Calculated properties

Compound & Space group & System & measured & Functional & Remark & Result \\
\hline
Ca2ZnSb2 & C2/m & - & - & SG4 & - & calculated E_gap 0.00 eV \\
MoCo3 & P4/mmm & - & - & PBEsol & - & spin polarisation of the electronic states near the Fermi level -38.65 %; largest on-site spin moment 1.729 Bohr magnetons \\
MnCo2Ga3 & P4/mmm & - & - & PBEsol & without LO-TO splitting & highest-frequency Γ mode without LO–TO splitting 264 cm^-1 \\
CaMgAu2Si2 & P-3m1 & - & - & mBEEF & - & electronic DOS in a window of about ±0.2 eV centered on the Fermi energy 0.309 states/eV per atom \\
Ce2FeGe4 & Amm2 & +1% uniaxial strain along [100] & - & PBEsol & - & average volume per atom 19.5 Å³/atom \\
C2N4O4S3 & C2/c & 1.5 GPa & - & PET-OMAD-S+D3(BJ) (machine-learned potential) & - & minimum optical phonon frequency ω_min at the Γ point (imaginary modes negative) 51.33 cm^-1 \\
CaAuZn2Ga & I4mm & - & - & PBEsol+D3(BJ) & - & average volume per atom 18.2 Å³/atom \\
WSnTe4 & Cm & - & - & r2SCAN+rVV10 & - & mean distance between the tin site and the 8 closest atoms 3.057 Å \\
hcp Cd & - & 1.5 GPa & - & r2SCAN & - & minimum optical phonon frequency ω_min at the Γ point (imaginary modes negative) 43.32 cm^-1 \\
CaIrIn & Pnma & - & - & PBEsol & - & E_form -0.41 eV atom⁻¹ \\
Ni3Al & I4/mmm & - & Ni3Al (Pm-3m): formation enthalpy = -162 kJ/mol (solution calorimetry) & BEEF-vdW & - & E_form -0.41 eV atom⁻¹ \\
MnFe5PtPd & Amm2 & - & - & GAM & doubtful: it relaxed to a cell whose proportions differ from the given one's by over 8% & average volume per atom 13.8 Å³/atom \\
TlPtF3 & Pm-3m & - & - & r2SCAN+rVV10 & - & electronic DOS in a window of about ±0.2 eV centered on the Fermi energy 0.258 states/eV per atom \\
Mn3Ag4In & I4/mmm & - & - & MACE-MPA-0 (machine-learned potential) & not the ground state & average volume per atom 17.5 Å³/atom \\
α-TiCl3 & R-3 & - & volume = 24.04 Å³/atom (diffraction) & rev-vdW-DF2 & - & average volume per atom 22.4 Å³/atom \\
Ba2MnSO6 & P4/mmm & - & - & HSE06 & not the ground state & total magnetic moment per atom 0.39 μB/atom \\